DFT results

## Lu4Al3GaO12 (space group R3)
MACE-MPA-0 (machine-learned potential) results
ΔE_f: -3.24 eV per atom

## InGa2AlO6 (space group R3)
TPSS results
remark: doubtful: it includes the strain energy of another functional's geometry
ΔE_f: -2.10 eV per atom

## InGa3PSb3 (space group Pm)
SCAN results
remark: doubtful: it includes the strain energy of another functional's geometry
ΔE_f: -0.15 eV per atom

## HfTiO4 (space group P21)
PBE results
ΔE_f: -3.26 eV per atom
measured: HfTiO4 (orthorhombic alpha-PbO2 type, disordered, Pbcn): formation enthalpy -2034 kJ/mol (powder, 298 K, oxide-melt solution calorimetry with tabulated oxide enthalpies)

## θ-Al2O3 (space group C2/m)
MS2 results
remark: doubtful: it includes the strain energy of another functional's geometry
ΔE_f: -3.23 eV per atom
measured: Al2O3 (α, R-3c): formation enthalpy -1675.7 kJ/mol, or -3.4735 eV/atom

## TaSnSe4 (space group P2/m)
optB86b-vdW results
remark: doubtful: it includes the strain energy of another functional's geometry
ΔE_f: -0.54 eV per atom

## Pt3PdSi4 (space group Pmc21)
LDA results
remark: doubtful: it includes the strain energy of another functional's geometry
ΔE_f: -0.69 eV per atom

## Lu2VAsO8 (space group I-4m2)
r2SCAN results
ΔE_f: -2.92 eV per atom

## TaSiC2 (space group P6_3mc)
PBE results
ΔE_f: 0.08 eV per atom

## Ga2NAs (space group R3m)
PBE+D3 results
remark: doubtful: it includes the strain energy of another functional's geometry
ΔE_f: -0.10 eV per atom

## CdAl2Se4 (space group Fd-3m)
PBE+D3(BJ) results
remark: doubtful: it includes the strain energy of another functional's geometry
ΔE_f: -0.76 eV per atom

## MnIrBr6 (space group C2/c)
LDA results
remark: doubtful: it includes the strain energy of another functional's geometry
ΔE_f: -0.72 eV per atom

## Y2O3 (space group R-3c)
MACE-MPA-0+D3(BJ) (machine-learned potential) results
ΔE_f: -3.75 eV per atom
measured: Y2O3 (C-type (bcc), Ia-3): formation enthalpy -1906 kJ/mol (298.15 K)

## cubic SrF2 (space group Fm-3m)
PET-MAD-S 1.6+D3(BJ) (machine-learned potential) results
ΔE_f: -4.32 eV per atom
measured: formation enthalpy -1215 kJ/mol, or -4.198 eV/atom (298 K)

## Pd4Ag5Sn3 (space group P3m1)
PBEsol results
ΔE_f: -0.24 eV per atom

## PtSn4 (space group Ccce)
LDA results
ΔE_f: -0.33 eV per atom